{"compound": "dicobalt silicide (Co2Si)", "space_group": "Pnma, No. 62", "method": "GGA-PBEsol", "electronic DOS in a window of about ±0.4 eV centered on the Fermi energy [states/eV per atom]": 0.993, "spin polarisation in the vicinity of the Fermi level [%]": -3.98, "maximum site-projected spin moment [μ_B]": 0.299}
{"compound": "In2GaSe2S2", "space_group": "P3m1", "system": "at 4 GPa", "method": "r2SCAN+D3(BJ)", "relative volume variation [%]": -7.928}
{"compound": "Ni3CoSi4", "space_group": "Pm, No. 6", "system": "on the lattice of CoNi3Ge4", "method": "GGA-PBE", "electronic DOS in a window of about ±0.2 eV centered on the Fermi energy [states/eV per atom]": 0.356}
{"compound": "IrRh2", "space_group": "P-3m1", "system": "-1.6% biaxial strain in the (0001) plane", "method": "optB88-vdW", "electronic DOS in a window of about ±0.2 eV centered on the Fermi energy [states/eV per atom]": 1.202}
{"compound": "AgLiBaGeSe4", "space_group": "I-4, No. 82", "system": "+3% uniaxial strain along [001], other dimensions held", "method": "GGA-PBEsol", "⟨d_NN⟩ [Å]": 2.559, "shortest center-to-vertex distance in the Se coordination polyhedron [Å]": 2.372, "first-shell Se bond distance (max.) [Å]": 2.671}
{"compound": "Mo2ZrHfC4", "space_group": "C2/m, No. 12", "system": "-1.6% biaxial strain in the (001) plane", "method": "GGA-PBEsol", "volume per atom [Å³/atom]": 10.9}
{"compound": "In3AlAs2Bi2", "space_group": "Cm", "method": "PET-OMat-S (machine-learned potential)", "G_VRH [GPa]": 21.03, "E_VRH [GPa]": 53.65, "Poisson's ratio (Hill)": 0.276, "polycrystalline longitudinal elastic wave velocity v_l [km/s]": 3.384, "polycrystalline transverse sound velocity [km/s]": 1.882, "elastic Debye temperature θ_D [K]": 194.9}
{"compound": "Mo2WTa", "space_group": "P2/m, No. 10", "system": "+2% biaxial strain in the (001) plane", "method": "revPBE", "volume per atom [Å³/atom]": 17.0}
{"compound": "HfOsSi", "space_group": "P-62m", "system": "+2.4% uniaxial strain along [11-20]", "method": "r²SCAN", "strain energy [meV atom⁻¹]": 8.667, "stress along the uniaxial loading direction (positive for tension) [GPa]": 7.381}
{"compound": "hcp Pd", "space_group": "P63/mmc", "system": "+6.75% shear strain between [1-100] and [0001]", "method": "rev-vdW-DF2", "electronic DOS in a window of about ±0.2 eV centered on the Fermi energy [states/eV per atom]": 2.336, "average v_F [10⁵ m/s]": 2.253, "strain energy [meV atom⁻¹]": 6.121, "stress in shear [GPa]": 1.831}
{"compound": "NbTaLiNaSe6", "space_group": "R3, No. 146", "method": "SCAN", "calculated minimum direct band gap [eV]": 0.826}
{"compound": "AlBN2", "space_group": "P3m1, No. 156", "system": "-4.5% biaxial strain in the (0001) plane", "method": "GGA-PBEsol", "remark": "without LO-TO splitting", "highest-frequency Γ mode without LO–TO splitting [cm-1]": 1038}
{"compound": "BiSn", "space_group": "Cmce, No. 64", "system": "-2.25% uniaxial strain along [010], other dimensions held", "method": "RPBE", "electronic DOS in a window of about ±0.2 eV centered on the Fermi energy [states/eV per atom]": 0.543}
{"compound": "Ag5Ge2", "space_group": "R-3m, No. 166", "system": "-1% biaxial strain in the (10-10) plane", "method": "GGA-PBEsol", "strain along the (10-10) plane normal [%]": 1.568}
{"compound": "IrRu2TaO8", "space_group": "Imm2, No. 44", "system": "at 10 GPa", "method": "SCAN", "electronic DOS in a window of about ±0.4 eV centered on the Fermi energy [states/eV per atom]": 0.440}
{"compound": "ZrSSe", "system": "2D form, on the lattice of SnSSe", "method": "GGA-PBE", "remark": "doubtful", "electron affinity (EA) [eV]": 5.13}
{"compound": "aluminium antimonide (AlSb)", "experimental value": "a = 6.13 Å (single crystal, 300 K), density = 4.28 g/cm³", "method": "r²SCAN", "lattice parameter a [Å]": 6.177, "crystallographic density D_x [g cm⁻³]": 4.191, "⟨d_NN⟩ [Å]": 2.675, "shortest Al nearest-neighbor distance [Å]": 2.675}
{"compound": "Mg2TiSiO6", "space_group": "R3", "system": "-0.8% biaxial strain in the (10-10) plane", "method": "GGA-PBE", "electron band mass [m_e]": 2.16}
{"compound": "magnesium telluride (MgTe)", "space_group": "P6_3/mmc, No. 194", "experimental value": "MgTe (P63mc): volume = 32.42 Å³/atom (diffraction)", "method": "PET-MAD-S 1.6 (machine-learned potential)", "volume per atom [Å³/atom]": 31.8}
{"compound": "BaTi2O5", "space_group": "C2/m", "system": "+3% biaxial strain in the (001) plane, other dimensions held", "method": "GGA-PBE", "remark": "doubtful", "strain energy [meV atom⁻¹]": 22.35}
{"compound": "B2 titanium monoaluminide", "method": "r²SCAN", "electronic DOS in a window of about ±0.2 eV centered on the Fermi energy [states/eV per atom]": 0.952, "average v_F [10⁵ m/s]": 3.159, "energy relative to the P3m1 phase [meV atom⁻¹]": -205.6}
{"compound": "Laves phase Bi2Rb", "system": "-1% biaxial strain in the (001) plane", "method": "GGA-PBEsol", "remark": "doubtful: the k-mesh, or the interpolation on it, may be too coarse", "electronic DOS in a window of about ±0.2 eV centered on the Fermi energy [states/eV per atom]": 0.651}
{"compound": "Ga3PAsSb", "space_group": "Imm2, No. 44", "system": "+1.2% uniaxial strain along [001]", "method": "GGA-PBEsol", "remark": "doubtful: the gap is so narrow that the bands may be inverted", "directionally averaged hole effective mass (harmonic mean) [m_e]": 0.054}
{"compound": "ordered Ge0.5Si0.5Sb", "space_group": "R3m, No. 160", "method": "PBE+D3(BJ)", "crystallographic density D_x [g cm⁻³]": 4.567, "⟨d_NN⟩ [Å]": 2.613, "lattice parameter a [Å]": 4.039, "unit cell dimension c [Å]": 26.57, "avg. NN distance at the Ge site (3 neighbors) [Å]": 2.686}